formula & space group & theory & result & experimental value \\
\hline
double perovskite barium magnesium tungstate & - & r2SCAN & ω_max(Γ) without LO-TO splitting 811 cm-1; dominant Raman peak position (120–400 cm⁻¹ window) 122 cm-1; Raman scattering efficiency of the strongest peak in the 120–400 cm⁻¹ range 128.8 10⁻⁹ per cm and steradian; differential Raman cross-section per unit volume summed over all non-LO lines between 120 and 400 cm⁻¹ 128.8 10⁻⁹ per cm and steradian; area of the dominant Raman band in the 120–400 cm⁻¹ window normalised to the whole-spectrum area 23 % & highest zone-centre phonon = 807 cm⁻¹ (300 K, Raman spectroscopy) \\
tetragonal thallium perrhenate & - & r2SCAN+rVV10 & ω_max(Γ) without LO-TO splitting 985 cm-1; dominant Raman peak position (700–1400 cm⁻¹ window) 983 cm-1; Raman scattering efficiency of the strongest peak in the 700–1400 cm⁻¹ range 1056.7 10⁻⁹ per cm and steradian; differential Raman cross-section per unit volume summed over all non-LO lines between 700 and 1400 cm⁻¹ 1271.7 10⁻⁹ per cm and steradian; area of the dominant Raman band in the 700–1400 cm⁻¹ window normalised to the whole-spectrum area 55 % & - \\
Rh1 Ti2 & I4/mmm & r2SCAN & ω_max(Γ) without LO-TO splitting 353 cm-1; minimum optical vibrational frequency 174 cm-1; r.m.s. frequency √⟨ω²⟩ of the vibrational modes 203 cm-1 & - \\
La2 Li1 O6 P1 & P2/c & r2SCAN+rVV10 & ω_max(Γ) without LO-TO splitting 1134 cm-1; dominant Raman peak position (120–400 cm⁻¹ window) 309 cm-1; Raman scattering efficiency of the strongest peak in the 120–400 cm⁻¹ range 102.1 10⁻⁹ per cm and steradian; differential Raman cross-section per unit volume summed over all non-LO lines between 120 and 400 cm⁻¹ 146.8 10⁻⁹ per cm and steradian; area of the dominant Raman band in the 120–400 cm⁻¹ window normalised to the whole-spectrum area 27 % & - \\